Simulation summary

compound	space group	system	functional	remark	result	observed
Y3Li2Ag	P4/mmm, No. 123	-	DFT (PBEsol)	-	resistivity at 300 K 34 μΩ cm	-
Zr4Nb4Al3Ga	Amm2, No. 38	-	DFT (r2SCAN)	without LO-TO splitting	highest zone-center phonon frequency 334 cm⁻¹	-
ZnGePAs	R3m, No. 160	-	DFT (r2SCAN)	-	volume 21 Å³ per atom	-
In2Te	Cmcm, No. 63	-	HISS+SOC	-	calculated band gap 0.0 eV	-
ordered Ge0.125Si0.875	Cm, No. 8	-2.4% (001) biaxial strain, out-of-plane dimension fixed	PET-OMAD-S (machine-learned potential)	-	energy relative to the unstrained cell 15.35 meV/atom; mean in-plane stress, positive in tension -5.323 GPa	-
ordered BaGa1.5Al0.5	Cm, No. 8	-	DFT (PBEsol)	-	formation energy -0.4 eV per atom	-
CsPbBiI6	P312, No. 149	-	DFT (PBEsol)	-	formation energy -1.0 eV per atom	-
zinc-blende CdS	F-43m	-	PBE0	-	calculated band gap 2.7 eV	band gap = 2.42 eV (sphalerite, 298 K)
BaRh2Zn	R-3m	-	hybrid DFT (HSE06)	-	calculated band gap 0.0 eV	-
In3Al2PSb4	R3m, No. 160	+1% equibiaxial strain in (0001)	DFT (PBEsol)	-	energy relative to the unstrained cell 1.941 meV/atom; mean in-plane stress, positive in tension 1.008 GPa	-
Sn2Ge3S2Te3	Cm, No. 8	-	DFT (PBEsol)	-	lattice constant a 7.321 Å; lattice constant b 4.130 Å; lattice constant c 16.87 Å; density 5.928 g/cm³; mean distance to the nearest neighbour 2.707 Å; β of the conventional cell 97.62 °	-
BaMg2Cu2	I4/mmm	-1.5% uniaxial strain along [001]	DFT (PBEsol)	doubtful	energy relative to the unstrained cell 0.703 meV/atom	-
BeHg3S4	I-42m, No. 121	+1% (001) biaxial strain, out-of-plane dimension fixed	DFT (r2SCAN)	-	calculated band gap 0.8 eV	-
wurtzite indium arsenide	P6_3mc, No. 186	uniaxial [0001] strain of -1.6%	hybrid DFT (HSE06)	-	volume 28 Å³ per atom	unstrained InAs (F-43m): volume = 27.79 Å³/atom (diffraction)
Hf2Pt2Se7Te	P3m1, No. 156	under 2 GPa pressure	hybrid DFT (HSE06)	-	calculated band gap 0.0 eV	-
Hg2GeSiBi4	I-4, No. 82	-	r²SCAN+rVV10+SOC	-	formation energy 0.3 eV per atom	-
BaZn2O3	Immm, No. 71	-	rigid-ion Morse (force field)	doubtful: it relaxed to a cell whose proportions differ from the given one's by over 8%	shear modulus (Hill average) 49.66 GPa; Young's modulus (Hill average) 131.1 GPa; Poisson's ratio (Hill average) 0.320; longitudinal speed of sound in a polycrystal 5.260 km/s; transverse speed of sound in a polycrystal 2.704 km/s; elastic Debye temperature 384.6 K	-
Ag2AlBO4	I-4	-	DFT (PBEsol)	-	lowest optical phonon at the zone centre (negative if imaginary) 73.01 cm⁻¹	-
SrNiSi2	R-3m, No. 166	-	hybrid DFT (HSE06)	-	lowest optical phonon at the zone centre (negative if imaginary) 124.1 cm⁻¹	-
InAl5AsSb5	P3m1, No. 156	+3% (11-20) biaxial strain, out-of-plane dimension fixed	DFT-LDA	-	energy relative to the unstrained cell 20.43 meV/atom; mean in-plane stress, positive in tension 3.631 GPa	-
Y2Tl2SSe3	P3m1, No. 156	-	DFT (r2SCAN)	-	calculated band gap 1.6 eV	-
SrZnO2	Cmcm	-	HISS	-	calculated band gap 4.8 eV	SrZnO2 (Pnma): band gap = 3.95 eV (nanostructure, optical absorption edge)
Sc2Ni2GeSi	P-6m2, No. 187	constrained to the Nd2Ni2GeSi lattice	hybrid DFT (HSE06)	-	calculated band gap 0.0 eV	-
NiCu3In2	P-3m1, No. 164	+2.4% equibiaxial strain in (10-10)	MACE-MPA-0 (machine-learned potential)	-	energy relative to the unstrained cell 5.134 meV/atom; mean in-plane stress, positive in tension 2.408 GPa	-
LaZnSi	P-6m2, No. 187	-	r²SCAN-L	-	volume 22 Å³ per atom	-
NbMoS3Se	P3m1, No. 156	-	LDA (VWN)	-	density of states within about 0.2 eV of the Fermi level 0.512 states/eV per atom	-
CaLa2InN	P4/mmm, No. 123	-	MS-B86bl	-	formation energy -0.8 eV per atom	-
Ca2AgInSe4	I-42m, No. 121	-	DFT-LDA	-	volume 30 Å³ per atom	-
RbK2InCl4	P2/m, No. 10	-	DFT (r2SCAN)	-	lattice constant a 7.800 Å; lattice constant b 4.513 Å; lattice constant c 7.882 Å; density 2.664 g/cm³; mean distance to the nearest neighbour 3.167 Å; β of the conventional cell 109.2 °	-
Rb2BeO2	Ibam, No. 72	-	AM05	-	calculated smallest direct gap 2.215 eV	-
ditungsten boride	I4/mcm, No. 140	uniaxial [100] strain of +4.5%	DFT (PBEsol)	-	volume 12 Å³ per atom	unstrained W2B (I4/mcm): volume = 12.26 Å³/atom (diffraction)
CsIrSe2	P63/mmc	-	B3LYP	without LO-TO splitting	highest zone-center phonon frequency 210 cm⁻¹	-